Calculated properties

monoclinic Hf$_2$Au$_3$NaO$_6$ (C2/m, no. 12) by r²SCAN → total magnetic moment per atom 0.00 μB per atom
monoclinic Ca$_3$BaN$_2$F$_2$ (010) surface (P2/c, no. 13) by DD-RSH-CAM, as a correction to r²SCAN → E$_{vac}$ − E$_{VBM}$ (DD-RSH-CAM, lowest-energy surface) 2.46 eV, EA (DD-RSH-CAM) -1.15 eV
monoclinic GaScCu$_2$O$_4$ (C2/c, no. 15) by HSE → calculated smallest valence-to-conduction band separation at the same k-point 3.33 eV, mass density 5.34 g/cm^3, energy above the lowest-energy combination of other phases 29 meV per atom
antiperovskite Sr3SnO (Pm-3m), (210) surface by r²SCAN+rVV10 → work function φ 2.77 eV
tetragonal Ga$_2$Tl$_2$SiSe$_6$ (I4/mcm, no. 140) by r²SCAN+rVV10 → G 15 GPa, Young's modulus 37 GPa
monoclinic Co$_3$ErSi$_2$ (C2/m, no. 12) by r²SCAN (remark: 4f moments left out) → total magnetic moment per atom 0.00 μB per atom
tetragonal SnRu$_2$Zr$_3$La$_2$Te (P4/nmm, no. 129) by r²SCAN (remark: the magnetic order is undecided) → total magnetic moment per atom 0.00 μB per atom
hexagonal PbZr$_2$ (P6$_3$/mmc, no. 194) by r²SCAN → total magnetic moment per atom 0.00 μB per atom
monoclinic GaPd$_2$Ge (011) surface (P2$_1$/m, no. 11) by r²SCAN → surface energy σ 1.06 J m⁻²
trigonal AlMgSbTe (P3m1, no. 156) by r²SCAN+rVV10 → atomic volume 31.2 Å³ per atom
natisite-type TiNa$_2$GeO$_5$ (001) surface by r²SCAN → surface energy σ 0.71 J m⁻²
Zr3TeO8 (Pca21) by r²SCAN → atomic volume 12.6 Å³ per atom
rhombohedral Zn$_9$Ge$_8$Ta$_2$O$_{30}$ (R-3, no. 148) by NEVPT2 → Ni²⁺ ³A_2 → ³T_2 transition energy 0.79 eV, position of the ³A_2(³F) → ³T_1(³F) band of Ni²⁺ 1.36 eV, E(³T_1(P)) of Ni²⁺ 3.05 eV
Y2RuIr (Pmma), (001) surface by r²SCAN (remark: on the first side of (001), C next to Y, H to Ir and Y) → energy barrier for CH$_4$ dissociation from the molecularly adsorbed state (r²SCAN) 0.78 eV, kinetic barrier to dissociative adsorption of CH$_4$ gas with the r2SCAN meta-GGA 0.64 eV, r2SCAN saddle-point energy for CH$_4$ dissociation 0.64 eV
orthorhombic ordered TiGe$_{0.5}$Si$_{1.5}$ (001) surface (Amm2, no. 38) by r²SCAN (remark: on the Si side of (001), next to Ti) → energy barrier for H$_2$ dissociation from the molecularly adsorbed state (r²SCAN) 0.63 eV, kinetic barrier to dissociative adsorption of H$_2$ gas with the r2SCAN meta-GGA 0.57 eV, r2SCAN saddle-point energy for H$_2$ dissociation 0.57 eV
CoPt2 (P-3m1), (0001) surface, slab: large by RPBE → RPBE ΔE$_{ads}$(*H) 0.10 eV, CO adsorption energy using the revised PBE functional of Hammer, Hansen and Nørskov -0.75 eV, difference in adsorption energy (H minus CO) calculated with the RPBE functional 0.85 eV
GaAl4N5 (R3m), (11-20) surface by r²SCAN+rVV10 → ionization potential (IP) 5.82 eV
hexagonal carborundum (P6$_3$mc, no. 186) by HSE06+D3 → formation energy per atom -0.35 eV atom⁻¹; vs experiment: SiC (phase not stated): formation enthalpy -65.3 kJ/mol (298 K)
hexagonal Sc$_7$Pb$_2$N$_6$ (P6$_3$/mmc, no. 194), NSP calculation by r²SCAN+rVV10 → mass density 6.37 g/cm^3, cohesive energy E$_c$ 6.13 eV atom⁻¹, density of states at the Fermi level 0.331 per eV per atom
Ca4EuO(BO3)3 (Cm) by r²SCAN → G 43 GPa, Young's modulus 112 GPa
orthorhombic Zr$_2$CeN$_4$ (201) surface (Pnma, no. 62) by r²SCAN → surface energy σ 1.50 J m⁻²
orthorhombic Al$_3$AsSe$_3$ (Cmc2$_1$, no. 36) by r²SCAN+rVV10 → total magnetic moment per atom 0.00 μB per atom
YNiF5 (C2/c) by r²SCAN → incompressibility 101 GPa
cubic Al$_4$La$_3$BaO$_{12}$ (100) surface (Im-3m, no. 229) by r²SCAN → surface energy σ 1.38 J m⁻²
Mg2As2O7 (P21/c) by r²SCAN → G 53 GPa, Young's modulus 135 GPa
Cs2NaLaH6 (Fm-3m) by PBEsol ΔSCF, scaled to measurement → estimated energy of the first Ce³⁺ 4f–5d absorption band 2.41 eV
orthorhombic Al$_3$GaSbAs$_3$ (010) surface (Pmm2, no. 25) by r²SCAN → surface energy σ 0.66 J m⁻²
hexagonal Pd$_2$BiTe$_2$ (P6$_3$/mmc, no. 194) by r²SCAN → incompressibility 39 GPa
triclinic AlIn$_3$Cu$_4$Se$_8$ (P1, no. 1) by HSE → calculated E$_g$ (with SOC) 1.04 eV; vs experiment: CuIn0.75Al0.25Se2 (alloy, I-42d): band gap 1.25 eV (film, long-wavelength edge of solar-cell quantum efficiency)
hexagonal GaBS$_2$ (11-20) surface (P6$_3$mc, no. 186) by r²SCAN+rVV10 → surface energy σ 0.70 J m⁻²
rhombohedral Ga$_4$Ag$_3$O$_8$ (R-3m, no. 166) by r²SCAN → incompressibility 135 GPa
hexagonal Ga$_3$IrCa$_2$ (10-10) surface (P6$_3$/mmc, no. 194) by r²SCAN (remark: on (10−10), C next to Ca, H to Ca and Ga) → kinetic barrier to dissociative adsorption of CH$_4$ gas with the r2SCAN meta-GGA 0.92 eV, energy barrier for CH$_4$ dissociation from the molecularly adsorbed state (r²SCAN) 1.07 eV, r2SCAN saddle-point energy for CH$_4$ dissociation 0.92 eV